Crystal & Symmetry & System & Method & Result & observed \\
\hline
cubic ordered Cd0.75Zn0.25Se & P-43m & in the unit cell of Cd3ZnS4 & B3LYP & calculated energy band gap 2.26 eV & - \\
PbSnO3 & Imma & - & GLLB-SC & calculated energy band gap 3.16 eV & PbSnO3 (Fd-3m): band gap 2.8 eV (powder, UV-vis diffuse reflectance) \\
Co3Cu4Ga & P3m1 & - & SevenNet-0 (machine-learned potential) & elastic stiffness c44 27.27 GPa & - \\
orthorhombic MoCr2TiN4 & Pmm2 & - & PBEsol & spin polarization ratio near the Fermi energy -4.70 %; largest local spin magnetic moment μ_spin 0.116 μB & - \\
wurtzite HgTe & - & - & Stillinger-Weber (force field) & atomic volume 33.7 Å3/atom & HgTe (F-43m): volume 34.01 Å³/atom (diffraction) \\
monoclinic YGaIn2N4 & Pm & - & LDA & direction-averaged hole mass mh (harmonic mean) 1.942 m_e & - \\
rhombohedral CrCoSr3O6 & R-3c & - & PBE+U & ΔEf -2.58 eV/atom & - \\
cubic AgAl & Pm-3m & - & SCAN & atomic volume 16.0 Å3/atom & AgAl (R-3m): volume 17.18 Å³/atom (diffraction) \\
InP & - & - & r2SCAN & shear modulus (VRH average) 34.84 GPa; Hill-averaged Young's modulus 89.22 GPa; elastic stiffness c11 97.59 GPa; elastic stiffness c12 52.74 GPa; elastic stiffness c44 46.82 GPa & shear modulus 34.3 GPa (isotropic average of measured elastic constants), Young's modulus 86 GPa, C11 102.2 GPa (zinc-blende, single crystal, 298 K, average of three measurements, ultrasound velocity), C12 58 GPa (zincblende), C44 45.6 GPa \\
monoclinic Al2Ga4PAs5 & Cm & +3% biaxial (100) strain at constant perpendicular cell length & PBEsol & direction-averaged hole mass mh (harmonic mean) 0.104 m_e; energy relative to the unstrained structure 20.66 meV/atom; avg. in-plane stress (+ = tension) 4.720 GPa & - \\
rock-salt ScS & Fm-3m & +0.75% biaxial strain in the (110) plane & PBEsol & density of states within about 0.2 eV of the Fermi energy 0.513 states/eV per atom; Fermi-surface average of vF 7.409 10⁵ m/s; energy relative to the unstrained structure 1.003 meV/atom; avg. in-plane stress (+ = tension) 1.407 GPa & - \\
Cs2SnClI5 & I4mm & at 2 GPa & PBE & atomic volume 39.7 Å3/atom & - \\